First-principles data

* Hf4NiGaN2 (hafnium nickel gallium nitride) (space group P-6m2, No. 187), lattice fixed to that of Hf4ZnGaN2: WC DOS within ~0.2 eV of EF 0.590 states/eV per atom
* Au2ClF3 (space group C2, No. 5), +5.4% shear deformation between [001] and [010]: rVV10 DOS within ~0.2 eV of EF 0.360 states/eV per atom, E(ε) − E(0) 0.261 meV per atom, shear component of the stress tensor 0.192 GPa
* Au2AlF5 (gold aluminum fluoride) (space group Immm, No. 71): r²SCAN DOS within ~0.2 eV of EF 0.354 states/eV per atom
* Ti2Nb3Ni5 (space group P4/mmm): r²SCAN DOS within ~0.2 eV of EF 0.922 states/eV per atom, isotropic shear modulus μ (Hill approximation) 52.41 GPa, E_Hill 144.1 GPa, stiffness matrix element C11 230.9 GPa, stiffness matrix element C12 170.3 GPa, stiffness matrix element C13 163.1 GPa
* Nb-V-Mo compound Nb4V2Mo3 (space group P-3m1, No. 164): SCAN+rVV10 DOS within ~0.2 eV of EF 1.014 states/eV per atom
* CaAgBi2 (space group P4/nmm): HSE DOS within ~0.2 eV of EF 0.433 states/eV per atom
* CrTl (space group Fd-3m): GGA-PBEsol DOS within ~0.2 eV of EF 0.584 states/eV per atom, mean magnitude of the group velocity on the Fermi surface 6.222 10⁵ m/s, maximum local spin moment 3.839 μB
* Rh3Co4Pt (space group Pmm2): GGA-PBEsol DOS within ~0.2 eV of EF 1.192 states/eV per atom, DOS spin polarization near EF -11.57 %, maximum local spin moment 1.798 μB
* CoRu2PdGe4 (cobalt ruthenium palladium germanide) (space group Pm, No. 6): GGA-PBEsol DOS within ~0.2 eV of EF 0.389 states/eV per atom, DOS spin polarization near EF -20.74 %, maximum local spin moment 0.398 μB
* Mn3Ge (manganese germanide) (space group P63/mmc, No. 194), +2.4% axial strain along [1-100] at fixed cross-section: GGA-PBEsol DOS within ~0.2 eV of EF 1.230 states/eV per atom, DOS spin polarization near EF 42.51 %, maximum local spin moment 1.501 μB, E(ε) − E(0) 6.149 meV per atom, uniaxial stress (+ tensile, − compressive) 7.397 GPa [measured: Mn3Ge (P63/mmc): ordered moment = 2.5 μB (for Mn, roughly, at 100 K, by neutron diffraction, on a powder)]
* Rh-Ni-Cu compound RhNi3Cu4 (space group I4/mmm, No. 139): DFT-LDA DOS within ~0.2 eV of EF 1.545 states/eV per atom, DOS spin polarization near EF -22.52 %, maximum local spin moment 0.282 μB
* Hf6Ga2B (space group P4/mmm): MS2 DOS within ~0.2 eV of EF 0.652 states/eV per atom
* Sc2HfN3 (scandium hafnium nitride) (space group P-3m1, No. 164): r²SCAN DOS within ~0.2 eV of EF 0.174 states/eV per atom
* Au-Ga-Sn compound Au2GaSn2 (space group Cmc21, No. 36), +2.4% axial strain along [010] at fixed cross-section: HSE DOS within ~0.2 eV of EF 0.219 states/eV per atom, E(ε) − E(0) 4.759 meV per atom, uniaxial stress (+ tensile, − compressive) 2.565 GPa
* Ir-Ni-Ru compound Ir6NiRu (space group Cmmm, No. 65): GGA-PBEsol (remark: doubtful: the average over energy may be far from the value at the Fermi level itself, and can even change the other way) DOS within ~0.2 eV of EF 1.108 states/eV per atom
* TiC (titanium carbide) (space group P63/mmc, No. 194), P = 6 GPa: HSE DOS within ~0.2 eV of EF 0.166 states/eV per atom, mean magnitude of the group velocity on the Fermi surface 6.152 10⁵ m/s
* PdPt5Ge3 (palladium platinum germanide) (space group Amm2, No. 38): GGA-PBEsol DOS within ~0.2 eV of EF 0.211 states/eV per atom
* Ag-In-Sn compound Ag2In3Sn (space group C2/m, No. 12): rSCAN DOS within ~0.2 eV of EF 0.398 states/eV per atom
* 3R-Ta2CS2 (space group R-3m): HISS DOS within ~0.2 eV of EF 0.219 states/eV per atom
* AgNi2AlTe4 (silver nickel aluminum telluride) (space group I-42m, No. 121), lattice fixed to that of AgZn2AlTe4: r2SCAN+rVV10 DOS within ~0.2 eV of EF 0.772 states/eV per atom
* Au5AgSb (gold silver antimonide) (space group P4/mmm, No. 123), (100) biaxial strain, ε∥ = -4.5%, ε⊥ = 0: HSE DOS within ~0.2 eV of EF 0.299 states/eV per atom
* CoPd2PtSe6 (cobalt palladium platinum selenide) (space group R-3, No. 148): GGA-PBEsol DOS within ~0.2 eV of EF 0.514 states/eV per atom
* ordered HgTe0.5S0.5 (space group P4/mmm, No. 123): r²SCAN DOS within ~0.2 eV of EF 0.449 states/eV per atom, mean magnitude of the group velocity on the Fermi surface 6.499 10⁵ m/s
* TaNi2Al5 (space group I4/mmm): LDA (VWN) DOS within ~0.2 eV of EF 0.289 states/eV per atom